First-principles data

Compound	Space group	Case	Theory	Volume [Å³ per atom]	measured
Ag3PS4	Pmn2_1	-	LDA	19.8	volume 21.32 Å³/atom (diffraction)
InGaAl2P4	Cm	-	HSE	21.7	-
Ti4PtLi	P4/mmm	-	PET-OMat-S (machine-learned potential)	16.9	-
tellurobismuthite (Bi2Te3)	-	at 6 GPa	r²SCAN+D3(BJ)	30.8	Bi2Te3 (R-3m) at ambient pressure: volume 33.87 Å³/atom (diffraction)
AlSiCN	P3m1	-1.6% uniaxial strain along [11-20]	PET-OMAD-S (machine-learned potential)	10.3	-
Mn2CoGe	F-43m	-1% biaxial strain in the (001) plane	GGA-PBEsol	11.2	-
Cd2As2O7	C2/c	-	r²SCAN	13.7	Cd2As2O7 (C2/m): volume 13.55 Å³/atom (293 K, diffraction)
In5P3AsSb	Cm	+0.75% biaxial strain in the (001) plane	PET-MAD-S 1.6 (machine-learned potential)	28.1	-